Simulation summary

r2SCAN+rVV10 run on CaZn₃Al (I4mm, tetragonal), with the lattice vectors of SrZn₃Al finished: electronic DOS in a window of about ±0.2 eV centered on the Fermi energy = 0.406 states/eV per atom
r2SCAN+D3(BJ) run on CsRbAg2Te2 (P-3m1) finished: formation energy per atom = -0.76 eV per atom
PET-MAD-S 1.6 (machine-learned potential) run on PtPb₂ (Fm-3m, cubic) finished: longitudinal wave velocity of the polycrystalline aggregate = 2.791 km s⁻¹, transverse elastic wave velocity in the polycrystal = 1.348 km s⁻¹, θD from elastic constants = 152.6 K
MACE-MPA-0 (machine-learned potential) run on InAlGaAs₂Sb (Cm, monoclinic) finished: K0 = 51 GPa
HSE06 run on Ti₃NbMoAl₃ (P4mm, tetragonal) finished: formation energy per atom = -0.25 eV per atom
PET-OMat-S+D3(BJ) (machine-learned potential) run on TiBr2 (R3m), on the lattice of TiCl2 (remark: without LO-TO splitting) finished: highest phonon wavenumber at q = 0 (without LO–TO splitting) = 358 cm^-1
rVV10 run on VSnS₂Se₂ (P-3m1, trigonal) finished: C13 = 18.65 GPa, C33 = 37.99 GPa, C44 = 11.27 GPa, maximum spin magnetic moment on a single atom = 1.210 Bohr magnetons, Poisson's ratio (Hill) = 0.278
WC run on Pb₃SnO₆ (R-3, rhombohedral), at 1.5 GPa finished: calculated energy band gap = 0.94 eV
PET-OMAD-S (machine-learned potential) run on PbMg₄Te₃Se₂ (C2/m, monoclinic) finished: K0 = 50 GPa
SevenNet-l3i5 (machine-learned potential) run on CaPdSn (P4/nmm, tetragonal), with the lattice vectors of CaNiSn (remark: without LO-TO splitting) finished: highest phonon wavenumber at q = 0 (without LO–TO splitting) = 209 cm^-1
PBEsol run on Cs₂PbI₄ (C2/m, monoclinic) finished: K0 = 14 GPa
HSE12s run on SrCdSi (I-4m2, tetragonal) finished: atomic volume = 27.0 Å3/atom
HSE06 run on CaZnGeS4 (I-4) finished: calculated minimum direct energy gap = 3.105 eV, mh* (harmonic average over directions) = 0.923 mₑ
HSE06 run on TiMo₂ (Cmmm, orthorhombic) finished: formation energy per atom = -0.03 eV per atom
SOGGA run on CuIrSnS4 (Imma) finished: mh* (harmonic average over directions) = 0.608 mₑ
PET-MAD-S 1.6 (machine-learned potential) run on In4NAs2Sb (P3m1) (remark: without LO-TO splitting) finished: highest phonon wavenumber at q = 0 (without LO–TO splitting) = 509 cm^-1
r2SCAN run on ScHf3Ti2 (P-62m) finished: (ρλ)_c = 20.79 10⁻¹⁶ Ω m²
BLYP run on Nb₅Ge (Cmmm, orthorhombic) finished: electronic DOS in a window of about ±0.4 eV centered on the Fermi energy = 0.879 states/eV per atom
r2SCAN run on Zn₅Cu₄ (I4/mmm, tetragonal), at 8 GPa finished: atomic volume = 12.0 Å3/atom
LDA run on SrLi₂ (P6/mmm, hexagonal) finished: lowest optical phonon frequency at Γ (imaginary shown as negative) = 119.0 cm^-1
optB86b-vdW+SOC run on TiVCo₂Sb₂ (P-4m2, tetragonal) finished: electronic DOS in a window of about ±0.2 eV centered on the Fermi energy = 0.764 states/eV per atom, maximum spin magnetic moment on a single atom = 1.129 Bohr magnetons, maximum absolute site-resolved orbital moment m_orb = 0.017 Bohr magnetons
PBEsol run on ordered Sn₀.₅Ge₀.₅S₀.₇₅Se₀.₂₅ (Cm, monoclinic), (001) plane strained biaxially by +1% (remark: doubtful) finished: longest Ge–neighbour distance in the first coordination sphere = 3.171 Å
r2SCAN run on ZnReO₃ (R-3, rhombohedral), with the lattice vectors of ZnMnO₃ (remark: without LO-TO splitting) finished: highest phonon wavenumber at q = 0 (without LO–TO splitting) = 831 cm^-1
GFN1-xTB (tight binding) run on ordered AlAs₀.₈Sb₀.₂ (R3m, rhombohedral) finished: atomic volume = 22.4 Å3/atom
r2SCAN run on Ga₃PAsSb (Cm, monoclinic), with the lattice vectors of In₃PAsSb finished: mean distance to the closest neighbouring atom = 2.606 Å, ⟨d⟩ from the Ga site to its 4 NNs = 2.682 Å
WC run on ordered Mg₀.₇₅Hg₀.₂₅Se (Pm-3m, cubic) (remark: doubtful: it includes the strain energy of another functional's geometry) finished: formation energy referenced to the Fm-3m phases of MgSe and HgSe = 26.49 meV atom⁻¹
LDA run on Be₄IrAl (F-43m, cubic) finished: mh* (harmonic average over directions) = 0.301 mₑ
r2SCAN+SOC run on CrS (chromium monosulfide) (P6₃/mmc, hexagonal) (remark: not the ground state) finished: electronic DOS in a window of about ±0.2 eV centered on the Fermi energy = 0.415 states/eV per atom, maximum spin magnetic moment on a single atom = 3.827 Bohr magnetons, maximum absolute site-resolved orbital moment m_orb = 0.018 Bohr magnetons [experiment: CrS (C2/c): ordered moment 3.4 μB (for Cr, 77 K)]
HSE06 run on CoSi (cobalt monosilicide) (Pnma, orthorhombic), +0.5% [010] uniaxial strain finished: atomic volume = 11.2 Å3/atom
r2SCAN run on MgNaAgSnS₄ (I-4, tetragonal), uniaxial strain ∥ [001]: +2.4%, transverse dimensions constant finished: mean distance to the closest neighbouring atom = 2.487 Å, minimum distance from S to its nearest neighbors = 2.419 Å, longest S–neighbour distance in the first coordination sphere = 2.713 Å
HSE06 run on omega-phase titanium, +1.5% [0001] uniaxial strain finished: atomic volume = 17.1 Å3/atom [experiment: unstrained Ti (P63/mmc): volume 17.66 Å³/atom (diffraction)]
r2SCAN+rVV10 run on NbW₃ (P4/mmm, tetragonal) finished: electronic DOS in a window of about ±0.2 eV centered on the Fermi energy = 0.348 states/eV per atom, average vF = 8.254 10⁵ m/s